quaternary Heusler MnCoNiSn [F-43m] / DFT (PBE) / formation energy per atom -0.10 eV/atom
Zr₃GeO₈ [Amm2, orthorhombic] / DFT (r2SCAN) (remark: doubtful: it includes the strain energy of another functional's geometry) / formation energy per atom -3.16 eV/atom
Mg3CdSnSiO8 [R3m] / r2SCAN+D3(BJ)-ATM / formation energy per atom -2.46 eV/atom
Cd₆S₅Se [P3m1, trigonal] / DFT-LDA / formation energy per atom -0.65 eV/atom
GeSi₂N₄ [I4̄2d, tetragonal] / LAK (remark: doubtful: it includes the strain energy of another functional's geometry) / formation energy per atom -0.83 eV/atom
TaAgP₂ [R3̄m, rhombohedral] / TPSS (remark: doubtful: it includes the strain energy of another functional's geometry) / formation energy per atom -0.12 eV/atom
CdTlAg₄La₂ [P4/mmm, tetragonal] / DFT (r2SCAN) / formation energy per atom -0.28 eV/atom
FeNi₄CuS₈ [F4̄3m, cubic] / DFT (PBEsol) / formation energy per atom -0.43 eV/atom
NiPdGe [Amm2, orthorhombic] / MACE-MPA-0 (machine-learned potential) / formation energy per atom -0.40 eV/atom
Ir2Si [P63/mmc] / DFT (PBEsol) (remark: doubtful: it includes the strain energy of another functional's geometry) / formation energy per atom -0.32 eV/atom
Cu₃ZnS₄ [P4mm, tetragonal] / DFT-LDA (remark: doubtful: it includes the strain energy of another functional's geometry) / formation energy per atom -0.05 eV/atom
InAgAu₂ [P3m1, trigonal] / SevenNet-l3i5 (machine-learned potential) / formation energy per atom 0.01 eV/atom
AlCo₂Ti [P4/mmm, tetragonal] / MACE-MPA-0 (machine-learned potential) / formation energy per atom -0.55 eV/atom [lab value: AlCo2Ti (Fm-3m): formation enthalpy = -220 kJ/mol (powder, 298 K, high-temperature direct synthesis calorimetry)]
Al₂ScLaO₆ [I4̄2m, tetragonal] / revTPSS / formation energy per atom -3.27 eV/atom
D022 GaMn₃ / DFT (PBE) (remark: doubtful: it includes the strain energy of another functional's geometry) / formation energy per atom -0.11 eV/atom
ZrWC2 [P-6m2] / DFT (PBEsol) / formation energy per atom -0.15 eV/atom